Computed values

We ran DFT-LDA on FeCo2Ni intermetallic [P4/mmm] and found that its magnetic moment per atom is 1.62 μ_B/atom.
We ran DFT (PBE) on CoPd intermetallic [R-3m] (superlattice period 1 + 1) and found that its magnetic moment per atom is 1.07 μ_B/atom. Experiment gives CoPd (alloy, Fm-3m) a saturation moment per atom of 1.165 μB (magnetic induction).
When YFeNi3Pt intermetallic [P-6m2] is calculated with DFT (PBEsol), the magnetic moment per atom is 0.64 μ_B/atom.
When CoMnNi2Pd2Pt2 [Pmmm] (superlattice period 1 + 1) is calculated with DFT (PBEsol), the magnetic moment per atom is 1.04 μ_B/atom.
We ran DFT-LDA on the iron platinum boride Fe2PtB3 [Cmcm] (remark: not the ground state) and found that its magnetic moment per atom is 0.18 μ_B/atom.
We ran DFT-LDA on MnFe6Co intermetallic [Amm2] and found that its magnetic moment per atom is 1.94 μ_B/atom.
When Fe2PdPtNi4 intermetallic [Pmm2] (superlattice period 1 + 1) is calculated with DFT (PBEsol), the magnetic moment per atom is 1.16 μ_B/atom.
When MnNPSn [P3m1] is calculated with LAK, the magnetic moment per atom is 0.73 μ_B/atom.
We ran DFT-LDA on a two-dimensional crystal of cobalt oxide CoO2 (two stacked monolayers, same orientation, oxygen above deeper-lying oxygen) and found that its magnetic moment per atom is 0.27 μ_B/atom.
When FeW intermetallic [P4/mmm] (superlattice period 3 + 3) is calculated with RPBE, the magnetic moment per atom is 0.95 μ_B/atom.
When a two-dimensional crystal of SSeV (parallel bilayer, Se-on-S stacking) is calculated with DFT-LDA, the magnetic moment per atom is 0.00 μ_B/atom.
When CuGeO2 [P3m1] is calculated with DFT-LDA, the magnetic moment per atom is 0.00 μ_B/atom.
We ran DFT (PBEsol) on MnFeNi [I4mm] (remark: doubtful) and found that its magnetic moment per atom is 0.18 μ_B/atom.
When a two-dimensional crystal of O3PV (two stacked monolayers, same orientation, oxygen above deeper-lying oxygen) is calculated with HSE06 hybrid DFT (remark: doubtful: the cells may be in different spin or electronic states, so their differences needn't come from the stated change), the magnetic moment per atom is 0.60 μ_B/atom.
When CoCuGeMn2Sn [P3m1] (superlattice period 2 + 2) is calculated with DFT (PBE), the magnetic moment per atom is 1.15 μ_B/atom.
When a two-dimensional crystal of cobalt chloride CoCl2 is calculated with HSE06 hybrid DFT, the magnetic moment per atom is 1.00 μ_B/atom.